DFT results

rock-salt barium telluride (Fm3̄m)
functional: DFT-PBEsol
lattice constant a: 6.945 Å
measured: a = 6.99 Å (powder, X-ray diffraction)

orthorhombic cesium antimonide (Cs₂Sb) (Pnma)
functional: vdW-DF3-opt2
lattice constant a: 16.001 Å
lattice constant b: 6.299 Å
lattice constant c: 11.105 Å
measured: a = 15.985, b = 6.319, c = 10.995 Å (diffraction, on the paper's own axes)

orthorhombic bismuth sulfide
functional: vdW-DF2
lattice constant a: 12.056 Å
lattice constant b: 4.149 Å
lattice constant c: 11.577 Å
measured: a = 11.269, b = 3.972, c = 11.129 Å (diffraction, on the paper's own axes)

CsCl-type ruthenium aluminide
functional: vdW-DF2
lattice constant a: 3.057 Å
measured: a = 2.992 Å (diffraction)